SrTiF6 (R-3m) by DFT (r2SCAN) → V/N 12.9 A^3/atom
CuCdZn<sub>5</sub>O<sub>7</sub> (copper cadmium zinc oxide) (#160) by MACE-MPA-0 (machine-learned potential) → V/N 12.9 A^3/atom
MgHg<sub>4</sub>Zn<sub>2</sub>Te<sub>7</sub> (magnesium mercury zinc telluride) (#44) by DFT (PBEsol) → V/N 32.4 A^3/atom
HfCoNiSi<sub>2</sub> (hafnium cobalt nickel silicide) (#66), +1.2% biaxial strain in the (001) plane by DFT (r2SCAN) → V/N 13.4 A^3/atom
Zn-Y-Pd compound ZnY<sub>2</sub>Pd<sub>3</sub> (#123), +1% biaxial strain in the (001) plane by hybrid DFT (HSE06) → V/N 19.4 A^3/atom
CO2-III (Cmce), +2.25% biaxial strain in the (010) plane by rVV10 → V/N 14.4 A^3/atom; vs expt.: unstrained CO2 (Pa-3): volume 14.82 Å³/atom (150 K, diffraction)
CdSnSb<sub>2</sub> (cadmium tin antimonide) (#38) by DFT (r2SCAN) → V/N 35.2 A^3/atom
Ga5N2PAs2 (Imm2) by DFT (PBEsol) → V/N 17.0 A^3/atom